Task: estimate the DFT-PBEsol result for PdCd2 (P-3m1) (remark: without LO-TO splitting).
Answer: ω_max(Γ) 177 cm^-1

As measured, unstrained LuTaO4 (P2/c) has a volume of 11.92 Å³/atom (diffraction).
Q: What does DFT (r2SCAN) give for M-type lutetium orthotantalate (C2/c) (-1.6% biaxial strain in the (001) plane)?
A: The volume per atom is 11.6 Å³/atom.

Q: What does DFT (r2SCAN) give for SbSnV₆ (Pm-3)?
A: The a is 4.920 Å, the density is 7.614 g/cm³ and the average nearest-neighbor distance is 2.502 Å.

Q: What does r²SCAN+rVV10 give for TaTiCo6 (P4/mmm)?
A: The volume per atom is 11.3 Å³/atom.